Calculated properties

Calculations on trigonal CuSbS2 (space group P3m1) with DFT-LDA yield an enthalpy of formation of -0.13 eV atom⁻¹. Experimentally, CuSbS2 (Pnma) has a formation enthalpy of -126.9 kJ/mol (powder, 298 K, EMF with a Cu+ solid electrolyte). Calculations on zinc-blende Si0.5Ge0.5 (space group F-43m) with HSE03+SOC yield a computed energy band gap of 0.90 eV. As measured, Si0.5Ge0.5 (alloy, amorphous) has an optical gap of 1.43 eV (film, hydrogenated a-Si,Ge:H, about 50 at.% Ge, magnetron sputtered, Tauc plot).